DFT results

PBE run on NaBiS2 [R-3m], -0.5% biaxial strain in the (0001) plane finished: lattice constant a = 4.048 Å, lattice constant c = 20.52 Å, density = 5.064 g/cm³, mean distance to the nearest neighbour = 2.873 Å, shortest distance from Na to its first shell of neighbours = 2.945 Å, longest distance from Na to its first shell of neighbours = 2.945 Å
PBE run on CuIn [R-3m], at 5 GPa finished: lattice constant a = 3.097 Å, lattice constant c = 12.56 Å, density = 8.514 g/cm³, mean distance to the nearest neighbour = 2.753 Å, shortest distance from In to its first shell of neighbours = 2.753 Å, longest distance from In to its first shell of neighbours = 2.753 Å
PBEsol run on Zn₂SeTe [R3m] finished: lattice constant a = 4.145 Å, lattice constant c = 20.29 Å, density = 5.568 g/cm³, mean distance to the nearest neighbour = 2.490 Å, shortest distance from Se to its first shell of neighbours = 2.437 Å, longest distance from Se to its first shell of neighbours = 2.502 Å
PBE run on SnGeSi₂O₈ [C2], +3% biaxial strain in the (001) plane finished: lattice constant a = 7.511 Å, lattice constant b = 7.491 Å, lattice constant c = 7.290 Å, density = 3.041 g/cm³, mean distance to the nearest neighbour = 1.674 Å, shortest distance from O to its first shell of neighbours = 1.636 Å
PBE run on anatase titanium dioxide finished: lattice constant a = 3.803 Å, lattice constant c = 9.712 Å, density = 3.777 g/cm³, mean distance to the nearest neighbour = 1.948 Å; vs measured: a = 3.8 Å (anatase, XRD), density = 3.89 g/cm³ (anatase)
r2SCAN run on TaNb3P4 [Pmm2], -1.2% biaxial strain in the (010) plane finished: lattice constant a = 3.292 Å, lattice constant b = 3.369 Å, lattice constant c = 11.29 Å, density = 7.740 g/cm³, mean distance to the nearest neighbour = 2.520 Å, shortest distance from Ta to its first shell of neighbours = 2.522 Å
PBE run on Ru₂SrBaO₆ [Imm2] finished: lattice constant a = 5.663 Å, lattice constant b = 7.997 Å, lattice constant c = 5.704 Å, density = 6.726 g/cm³, mean distance to the nearest neighbour = 2.132 Å, shortest distance from Ba to its first shell of neighbours = 2.652 Å
PBE run on Mo₂W₅ [I4/mmm], +2.4% biaxial strain in the (001) plane finished: lattice constant a = 3.255 Å, lattice constant c = 21.88 Å, density = 15.92 g/cm³, mean distance to the nearest neighbour = 2.781 Å, shortest distance from W to its first shell of neighbours = 2.780 Å, longest distance from W to its first shell of neighbours = 2.785 Å
LDA run on CoMnZr₁₂Te₄ [P6̄2m], +2% biaxial strain in the (0001) plane finished: lattice constant a = 7.833 Å, lattice constant c = 6.960 Å, density = 7.718 g/cm³, mean distance to the nearest neighbour = 2.777 Å, shortest distance from Mn to its first shell of neighbours = 2.556 Å, longest distance from Mn to its first shell of neighbours = 2.556 Å
PBEsol run on Ti3AlN [Pm-3m], at 3 GPa finished: lattice constant a = 4.064 Å, density = 4.566 g/cm³, mean distance to the nearest neighbour = 2.201 Å, shortest distance from Al to its first shell of neighbours = 2.874 Å, longest distance from Al to its first shell of neighbours = 2.874 Å, change in volume = -1.657 %; vs measured: Ti3AlN (Pm-3m) at ambient pressure: a = 4.112 Å (powder)
PBE run on PdIrMn₆ [P6̄m2], -1.6% uniaxial strain along [0001] finished: lattice constant a = 5.219 Å, lattice constant c = 3.965 Å, density = 11.15 g/cm³, mean distance to the nearest neighbour = 2.427 Å, shortest distance from Ir to its first shell of neighbours = 2.571 Å, longest distance from Ir to its first shell of neighbours = 2.613 Å
PBEsol run on niobium phosphide (NbP) [I4₁md], at 2.5 GPa finished: lattice constant a = 3.310 Å, lattice constant c = 11.21 Å, density = 6.703 g/cm³, mean distance to the nearest neighbour = 2.507 Å, shortest distance from Nb to its first shell of neighbours = 2.507 Å, longest distance from Nb to its first shell of neighbours = 2.514 Å; vs measured: NbP (tetragonal, I41md) at ambient pressure: density = 6.5 g/cm³ (298 K); NbP (β, NbAs type, I41md) at ambient pressure: a = 3.334, c = 11.378 Å
r2SCAN run on In2GaAlN4 [Pm], +1% uniaxial strain along [010] finished: lattice constant a = 5.471 Å, lattice constant b = 3.370 Å, lattice constant c = 5.760 Å, density = 5.980 g/cm³, mean distance to the nearest neighbour = 1.966 Å, shortest distance from Al to its first shell of neighbours = 1.861 Å
PBEsol run on Al₄ZnAg₂Pd [Amm2], -0.8% biaxial strain in the (010) plane finished: lattice constant a = 8.142 Å, lattice constant b = 3.010 Å, lattice constant c = 10.24 Å, density = 6.560 g/cm³, mean distance to the nearest neighbour = 2.621 Å, shortest distance from Ag to its first shell of neighbours = 2.773 Å
LDA run on YSc2In2N5 [Imm2] finished: lattice constant a = 3.244 Å, lattice constant b = 4.615 Å, lattice constant c = 16.11 Å, density = 6.586 g/cm³, mean distance to the nearest neighbour = 2.254 Å
PBE run on MnMo₄As [P4/mcc] finished: lattice constant a = 5.918 Å, lattice constant c = 5.134 Å
rev-vdW-DF2 run on Ni2PAsSe6 [Cm] finished: lattice constant a = 6.231 Å, lattice constant b = 10.79 Å, lattice constant c = 6.476 Å, density = 5.528 g/cm³, mean distance to the nearest neighbour = 2.352 Å, β of the conventional cell = 105.8 °
PBEsol run on Ta2GaAl [Pmmm], -1.5% biaxial strain in the (001) plane finished: lattice constant a = 2.767 Å, lattice constant b = 4.071 Å, lattice constant c = 5.655 Å, density = 11.96 g/cm³, mean distance to the nearest neighbour = 2.767 Å, shortest distance from Al to its first shell of neighbours = 2.767 Å
PBEsol run on VNb₂TaO₁₀ [Amm2] finished: lattice constant a = 7.010 Å, lattice constant b = 7.027 Å, lattice constant c = 9.256 Å, density = 4.208 g/cm³, mean distance to the nearest neighbour = 1.813 Å
PBEsol run on In₄Cu₃Ni₅ [P3m1], +1% uniaxial strain along [0001] finished: lattice constant a = 4.229 Å, lattice constant c = 10.68 Å, density = 9.473 g/cm³, mean distance to the nearest neighbour = 2.569 Å, shortest distance from Ni to its first shell of neighbours = 2.545 Å, longest distance from Ni to its first shell of neighbours = 3.074 Å
PBE+U run on Ba2NdFe3O7 [Fmmm] finished: lattice constant a = 7.776 Å, lattice constant b = 8.267 Å, lattice constant c = 23.76 Å
PBEsol run on TiZrHf₂N₄ [P2/m], -1% biaxial strain in the (001) plane finished: lattice constant a = 5.390 Å, lattice constant b = 3.122 Å, lattice constant c = 5.485 Å, density = 10.52 g/cm³, mean distance to the nearest neighbour = 2.204 Å, shortest distance from Ti to its first shell of neighbours = 2.197 Å
PBE run on rutile-type iron(II) fluoride finished: lattice constant a = 4.726 Å, lattice constant c = 3.364 Å, density = 4.147 g/cm³, mean distance to the nearest neighbour = 2.004 Å; vs measured: a = 4.7, c = 3.3 Å (rutile), density = 4.28 g/cm³ (rutile)
PBEsol run on ZnMgGe₂O₆ [R3] finished: lattice constant a = 4.976 Å, lattice constant c = 13.84 Å, density = 5.554 g/cm³, mean distance to the nearest neighbour = 1.909 Å, shortest distance from Zn to its first shell of neighbours = 1.990 Å, longest distance from Zn to its first shell of neighbours = 1.990 Å
PBE run on La2ScTiO6 [P4/mmm], at 8 GPa finished: lattice constant a = 3.961 Å, lattice constant c = 7.916 Å, density = 6.240 g/cm³, mean distance to the nearest neighbour = 2.127 Å, shortest distance from O to its first shell of neighbours = 1.926 Å, longest distance from O to its first shell of neighbours = 2.032 Å
r2SCAN run on Zr4GeSb7 [Pm], -0.8% biaxial strain in the (001) plane finished: lattice constant a = 7.274 Å, lattice constant b = 3.954 Å, lattice constant c = 9.707 Å, density = 7.671 g/cm³, mean distance to the nearest neighbour = 2.933 Å, shortest distance from Ge to its first shell of neighbours = 2.784 Å
PBEsol run on CoMn₄Li₇O₁₂ [C2], +2% biaxial strain in the (001) plane (remark: not the ground state) finished: lattice constant a = 5.122 Å, lattice constant b = 8.592 Å, lattice constant c = 9.480 Å, density = 4.177 g/cm³, mean distance to the nearest neighbour = 1.954 Å, shortest distance from Li to its first shell of neighbours = 2.002 Å
PBE run on NiPtSi₂ [Pmc2₁], +2% uniaxial strain along [010] finished: lattice constant a = 3.442 Å, lattice constant b = 5.972 Å, lattice constant c = 5.393 Å, density = 9.286 g/cm³, mean distance to the nearest neighbour = 2.345 Å, shortest distance from Pt to its first shell of neighbours = 2.400 Å
PBE+D3(BJ) run on Mo₂WS₆ [Cm] finished: lattice constant a = 12.14 Å, lattice constant b = 3.154 Å, lattice constant c = 9.439 Å, density = 6.080 g/cm³, mean distance to the nearest neighbour = 2.400 Å, β of the conventional cell = 120.9 °
PBE run on CuPt [Cmmm] finished: lattice constant a = 2.766 Å, lattice constant b = 4.635 Å, lattice constant c = 4.437 Å, density = 15.10 g/cm³, mean distance to the nearest neighbour = 2.614 Å, shortest distance from Pt to another atom = 2.614 Å; vs measured: CuPt (hongshiite, R-3m): density = 15.75 g/cm³
PBE run on InSrP [P6̄m2] finished: lattice constant a = 4.686 Å, lattice constant c = 4.341 Å, density = 4.694 g/cm³, mean distance to the nearest neighbour = 2.960 Å
PBEsol run on m-zirconium dioxide, +1.5% biaxial strain in the (001) plane finished: lattice constant a = 5.205 Å, lattice constant b = 5.291 Å, lattice constant c = 5.233 Å, density = 5.771 g/cm³, mean distance to the nearest neighbour = 2.105 Å, shortest distance from Zr to its first shell of neighbours = 2.076 Å; vs measured: ZrO2 (P21/c): a = 5.151, b = 5.212, c = 5.317 Å (high-resolution neutron powder diffraction, on the paper's own axes); unstrained ZrO2 (α, P21/c): density = 5.68 g/cm³